Calculated properties

- orthorhombic PbSnSi4Ge6 [Pmm2, #25], (1+1) SL: optB86b-vdW density of states within about 0.4 eV of the Fermi level 0.068 states/eV per atom
- trigonal PtPdTe2Se2 [P3m1, #156], (2+2) SL: PBE density of states within about 0.4 eV of the Fermi level 0.378 states/eV per atom
- gallium telluride, atomically thin sheet, bilayer, 180° twist, Te on top of Te: PET-OMat-S+D3(BJ) (machine-learned potential) binding energy of the two layers 0.172 J/m²
- trigonal NbSc [P-3m1, #164], (4+4) SL: MACE-MPA-0 (machine-learned potential) volume 21.4 Å³/atom
- Sn2Ge2SSeTe2 [Pm], 4 + 4 superlattice: rev-vdW-DF2 (remark: doubtful: the gap is so narrow that the bands may be inverted) electron effective mass 0.21 m_e
- ZrSeTe, atomically thin sheet, bilayer, parallel stacking, Se over Zr: LDA (remark: doubtful) work function 5.12 eV
- cubic lanthanum aluminate: GW (G₀W₀@PBE) calculated band gap 4.77 eV [observed: LaAlO3 (R-3c): band gap 5.6 eV (single crystal, optical measurement)]
- MoTe2, sheet: rev-vdW-DF2 ionization potential 5.09 eV
- Hg2PbGeO6 [R-3], 1 + 1 superlattice: revPBE calculated band gap 0.00 eV
- orthorhombic CoNiSi [Pnma, #62]: PBEsol density of states within about 0.4 eV of the Fermi level 0.705 states/eV per atom
- monoclinic PdNiGeSi [Pm, #6], (1+1) SL: r2SCAN (remark: doubtful: it includes the strain energy of another functional's geometry) formation energy -0.38 eV/atom
- MoSSe, sheet, two layers, parallel, Se over S: PBE+D3(BJ) calculated band gap 1.03 eV
- monoclinic MoZr2HfC2N2 [Cm, #8], (1+1) SL: SCAN (remark: doubtful: it includes the strain energy of another functional's geometry) formation energy -0.85 eV/atom
- triclinic SnHfCl8 [P-1, #2], (2+2) SL: r2SCAN+D3(BJ) formation energy -1.65 eV/atom
- alpha-tantalum: PET-OMAD-S (machine-learned potential) volume 17.7 Å³/atom [observed: volume 18.01 Å³/atom (diffraction)]
- monoclinic SnGePAs [Cm, #8]: PET-OMat-S (machine-learned potential) bulk modulus 52 GPa